Calculated properties

At the r2SCAN meta-GGA level, SnGe2Si3N8 (Pm, no. 6) (-1.2% (010) biaxial strain) shows an ε(0) of 9.7.

According to DFT (PBEsol), TaNbO5 (Pmc21) (+1.2% biaxial strain in the (010) plane) has an ε(0) of 15.6.

As measured, unstrained SnS2 (P-3m1) has a static permittivity of 6.2 (along c). At the PBE+D3(BJ) level, berndtite (tin disulfide) (P-3m1, no. 164) (+2% (0001) biaxial strain) (remark: doubtful) shows an ε(0) of 16.6.

Experimentally, KMgF3 (Pm-3m) has a static permittivity of 5.98. According to DFT (PBEsol), perovskite KMgF3 (Pm-3m) has an ε(0) of 7.1.

According to DFT (PBE), InScO3 (R3c) (on the lattice of InAlO3) has an ε(0) of 12.1.

When MgF2 (P42/mnm) is measured, the static permittivity is 5.1 (ceramic, hot-pressed). According to DFT (PBE), fluorite-type magnesium fluoride has an ε(0) of 11.5.

According to DFT (PBE), CdZn3S3Se (Cm, no. 8) (+1.6% (001) biaxial strain) has an ε(0) of 10.1.

At the DFT (PBEsol) level, Al3PAs2 (P3m1, no. 156) (at 1 GPa) shows an ε(0) of 11.1.

At the DFT (PBEsol) level, Cu3PS4 (Pmn21) (+6.75% shear strain between [100] and [001]) (remark: doubtful) shows an ε(0) of 11.6.

At the DFT (PBEsol) level, MgZnO2 (magnesium zinc oxide) (R3m, no. 160) shows an ε(0) of 7.7.

According to DFT (PBEsol), MgCd2ZnS4 (magnesium cadmium zinc sulfide) (P3m1, no. 156) has an ε(0) of 8.7.

According to DFT (PBEsol), ScLuO3 (scandium lutetium oxide) (P3m1, no. 156) (+0.8% (0001) biaxial strain) has an ε(0) of 22.1.

According to DFT (PBEsol), GeSiO4 (Cmmm, no. 65) (at the lattice parameters of SnSiO4) (remark: doubtful) has an ε(0) of 25.0.

In experiments on unstrained SiO2 (amorphous, fused quartz), the static permittivity is 3.78 (at 1 kHz). According to DFT (PBE), β-cristobalite SiO2 (I-42d) (+1.5% biaxial strain in the (001) plane, other dimensions held) has an ε(0) of 3.9.

According to DFT (PBEsol), K2AuAs (potassium gold arsenide) (Cmcm, no. 63) (+2% (001) biaxial strain) (remark: doubtful) has an ε(0) of 14.0.

According to DFT (PBE), Ba2TiSnO6 (barium titanium tin oxide) (Fm-3m, no. 225) has an ε(0) of 36.6.